formula; space group; functional; result; expt.
SnSiS3; P21/m; rev-vdW-DF2; volume 23.4 Å3/atom; -
AlSbO4; Cmmm; r²SCAN; formation energy from the elements -2.31 eV/atom; -
MgBe2H6; P21; r²SCAN; "mean ΔE for complete H2 loss 0.45 eV per molecule; relative mass loss Δm/m_0 on full H2 removal 12.50 %"; -
wurtzite cadmium telluride; P63mc; HSEsol; calculated E_g 1.55 eV; CdTe (P63mc): band gap = 1.47 eV (film, UV-Vis absorption)